crystal; symmetry; case; functional; result; measured
PbCl2-type calcium difluoride; -; -; HSE; computed least direct gap 10.02 eV; CaF2 (fluorite, Fm-3m): smallest direct gap 11.7 eV (single crystal, Γ15-Γ1 interband transition, above exciton peak, reflection spectra)
Cr5Si; Cmmm, no. 65; -; GGA-PBEsol; bulk modulus 269 GPa; -
Ga3Mn2; P-3m1, no. 164; -; r²SCAN; volume 16 Å³/atom; -
NiS3O9; Cc, no. 9; -; r2SCAN+U; "density 2.75 g/cm³; energy above competing phases 43 meV/atom"; -
MnPt5P; P4/mmm; -; r²SCAN; "density 16.63 g/cm³; energy above competing phases -25 meV/atom; cohesive energy 5.55 eV/atom; states at Fermi level 0.40 per eV per atom"; -
TlTeF5 (011) surface; Pnma, no. 62; -; r2SCAN+rVV10; surface energy 0.3 J/m2; -
Al3Ga2Ba3; P63/mmc, no. 194; -; r²SCAN; volume 28 Å³/atom; -
CaBe2Ge2-type Ni2SmAs2 (112) surface; -; without spin polarization; r²SCAN; work function 4.1 eV; -
TaSbO4; Pnna, no. 52; -; HSE; volume 14 Å³/atom; volume 13.37 Å³/atom (diffraction)
Sr3As4; Fdd2, no. 43; -; strained cells' levels (r2SCAN, without spin-orbit coupling); holes' deformation potential 1.6 eV; -
ilmenite zinc tin trioxide; -; -; r2SCAN+U; "lattice thermal conductivity along a at 300 K by the Boltzmann equation in r2SCAN+U 7.57 W/(m K); lattice thermal conductivity along b at 300 K by the Boltzmann equation in r2SCAN+U 7.57 W/(m K); lattice thermal conductivity along c at 300 K by the Boltzmann equation in r2SCAN+U 5.91 W/(m K); lattice thermal conductivity in its best direction at 300 K by the Boltzmann equation in r2SCAN+U 7.57 W/(m K); free path beyond which half of the heat is carried at 300 K by the Boltzmann equation in r2SCAN+U 44.9 nm; mean lattice thermal conductivity with one isotope of each element at 300 K by the Boltzmann equation in r2SCAN+U 7.10 W/(m K)"; -
SnLi2Se3; Cc, no. 9; -; r2SCANh; static dielectric constant 8; -
CoSr2O4; I4/mmm, no. 139; -; r2SCAN+DMFT at 600 K with no U on the anions, paramagnetic, from the conductivity under 0.5 eV; plasma energy of the conductivity under 0.5 eV by DMFT 2.24 eV; -
TaIrO4; I41md, no. 109; -; r²SCAN; "lattice thermal conductivity along a at 300 K by the Boltzmann equation in r2SCAN 14.52 W/(m K); lattice thermal conductivity along b at 300 K by the Boltzmann equation in r2SCAN 14.52 W/(m K); lattice thermal conductivity along c at 300 K by the Boltzmann equation in r2SCAN 12.76 W/(m K); free path beyond which half of the heat is carried at 300 K by the Boltzmann equation in r2SCAN 86.9 nm; mean lattice thermal conductivity with one isotope of each element at 300 K by the Boltzmann equation in r2SCAN 13.96 W/(m K); share of the heat-carrying phonons' scattering that is by four-phonon collisions at 300 K by the Boltzmann equation in r2SCAN 4.0 %"; -
LiPN2; I-42d, no. 122; -; PBEsol, with the gap widened to HSE06's; "electronic permittivity with the gap widened to HSE06's 3.8; static permittivity with the gap widened to HSE06's 8.7"; -
Tl6LiNa12; R-3, no. 148; -; r2SCAN+rVV10; computed band gap 0.0 eV; -
Sc3BO6 (101) surface; Pnma, no. 62; -; r²SCAN; surface energy 1.5 J/m2; -
NaRbO; P4/nmm, no. 129; -; DD-r2SCANH with spin-orbit coupling; excess of the least direct gap over the band gap by DD-r2SCANH 0.11 eV; -
CoLa2CaO6; R-3, no. 148; -; r2SCAN+U; volume 13 Å³/atom; -
LaIn3S6; P21/m; -; r2SCAN+rVV10; "density 5.03 g/cm³; energy above competing phases 17 meV/atom; cohesive energy 4.27 eV/atom"; LaIn3S6 (orthorhombic, Pbam): density 4.1 g/cm³ (directly measured density)
In5Se8; F-43m, no. 216; -; r²SCAN; formation energy -0.6 eV/atom; -
Pt5ZnAs; P4/mmm; -; G0W0 from r2SCAN; "lifetime of electrons at 2 eV by G0W0 10.9 fs; inelastic mean free path of electrons at 2 eV by G0W0 9.1 nm; inelastic mean free path of electrons at 5 eV by G0W0 2.57 nm; lifetime of holes at 2 eV by G0W0 4.9 fs; inelastic mean free path of holes at 2 eV by G0W0 1.3 nm"; -
Janus SnSeS; P3m1, no. 156; -; G0W0 from r2SCAN; "electrons' onset of fast impact ionisation by G0W0 4.38 eV; computed band gap by G0W0, as the ionisation rates use it 1.82 eV; holes' onset of fast impact ionisation by G0W0 2.8 eV; lifetime of electrons 15 eV above the conduction bottom by G0W0 0.60 fs"; SnSeS (alloy, P-3m1): band gap 1.59 eV (nanostructure, diffuse reflectance)
Ni5Ca2B4; C2/m, no. 12; without spin polarization; r²SCAN; formation energy -0.4 eV/atom; -